Computed values

Ge2Sb2Te5 (space group Cm) by DFT (r2SCAN) → cell volume per atom 32 Å3/atom
SnGeSb₂Se₂Te₃ (space group Cm, monoclinic) by SevenNet-0 (machine-learned potential) → cell volume per atom 32 Å3/atom
ordered Na₂S₀.₅Se₀.₅ (space group P4/mmm, tetragonal) by DFT-PBEsol → cell volume per atom 24 Å3/atom
Al4P3As (space group R3m) by PET-OMAD-S (machine-learned potential) → cell volume per atom 21 Å3/atom
Ag₃Sn intermetallic (space group R3̄m, rhombohedral) by PET-MAD-S 1.6 (machine-learned potential) → cell volume per atom 19 Å3/atom [measured: Ag3Sn (Pmmn): volume 18.49 Å³/atom (diffraction)]
ordered Cd₀.₂₅Hg₀.₇₅S (space group P4̄3m, cubic) by DFT-PBE → cell volume per atom 27 Å3/atom
ordered Na₀.₇₅Li₀.₂₅F (space group Pm3̄m, cubic) by DFT-PBEsol → cell volume per atom 12 Å3/atom
HfPI (space group P3m1) by PBE+D3(BJ) → cell volume per atom 26 Å3/atom
NbW₃ intermetallic (space group Fm3̄m, cubic) by PET-MAD-S 1.6 (machine-learned potential) → cell volume per atom 16 Å3/atom
anatase TiO₂ by DFT-PBEsol → cell volume per atom 11 Å3/atom [measured: volume 11.17 Å³/atom (diffraction)]
MoVW₂ScHf (space group Cm, monoclinic) by DFT-PBEsol → cell volume per atom 17 Å3/atom
titanium selenide TiSe (space group P6₃/mmc, hexagonal) by DFT-PBEsol → cell volume per atom 16 Å3/atom [measured: volume 17.06 Å³/atom (diffraction)]
Ag₄Li₃Zn intermetallic (space group Im3̄m, cubic) by DFT (r2SCAN) → cell volume per atom 15 Å3/atom
ordered Cd₀.₅Hg₀.₅S₀.₅Se₀.₅ (space group R3m, rhombohedral) by DFT-PBE → cell volume per atom 28 Å3/atom
ordered Hg₀.₇₅Zn₀.₂₅S₀.₅Se₀.₅ (space group Pmm2, orthorhombic) by Stillinger-Weber (force field) → cell volume per atom 25 Å3/atom